First-principles data

- GaInNAs (#156): GGA-PBEsol density of electronic states g(E) within roughly 0.2 eV on either side of the Fermi level 0.340 states/eV per atom
- WTi (#65), uniaxial strain ε = +3.6% along [001]: LDA density of electronic states g(E) within roughly 0.2 eV on either side of the Fermi level 1.400 states/eV per atom, mean carrier speed at the Fermi energy 4.067 10⁵ m/s, strain energy 10.18 meV per atom, stress along the uniaxial loading direction (positive for tension) 6.426 GPa
- CoOCl, sheet: rSCAN ionisation energy 6.32 eV
- InAlPSb (Pmm2), -3% uniaxial strain along [001], other dimensions held: HSE06@PBE calculated smallest valence-to-conduction band gap at the same k-point 0.994 eV
- PbCdCu₂O₄ (#99): rev-vdW-DF2 mean atomic volume 14.6 Å^3/atom
- NbTaLi₂O₆ (#146), R3 ordering, 25% unlike pairs: MACE-MPA-0+D3(BJ) (machine-learned potential) mean atomic volume 11.2 Å^3/atom
- InGaTe2 (P-6m2): MACE-MPA-0+D3(BJ) (machine-learned potential) mean atomic volume 32.3 Å^3/atom
- MgTaNbO6 (P-421m): MACE-MPA-0 (machine-learned potential) enthalpy of formation -2.91 eV per atom
- Si₂Bi₃PO₁₄ (#1): MACE-MPA-0 (machine-learned potential) mean atomic volume 13.7 Å^3/atom
- scheelite strontium tungstate (#88), pressurized to 8 GPa: PET-OMAD-S (machine-learned potential) mean atomic volume 13.1 Å^3/atom
- indium antimonide (InSb), +1% isotropic strain within the (001) plane: PET-OMat-S (machine-learned potential) mean atomic volume 36.8 Å^3/atom; vs observed: unstrained InSb (F-43m): volume = 34.12 Å³/atom (diffraction)
- cubic perovskite lead zirconate: HSE06@PBE calculated smallest valence-to-conduction band gap at the same k-point 3.498 eV
- B2NP (R3m): GGA-PBEsol bulk modulus B0 222 GPa
- ScGe₂SbS₅, two-dimensional crystal, uniaxial ε = +2% along the shortest lattice translation: GGA-PBE (remark: doubtful) ionisation energy 6.46 eV
- Nb2WMoSe8 (Imm2), +3% biaxial strain in the (010) plane: r2SCAN+rVV10 calculated band gap 0.00 eV
- Hf₂PbBaO₆ (#25): GGA-PBEsol electron effective mass m* 0.95 m₀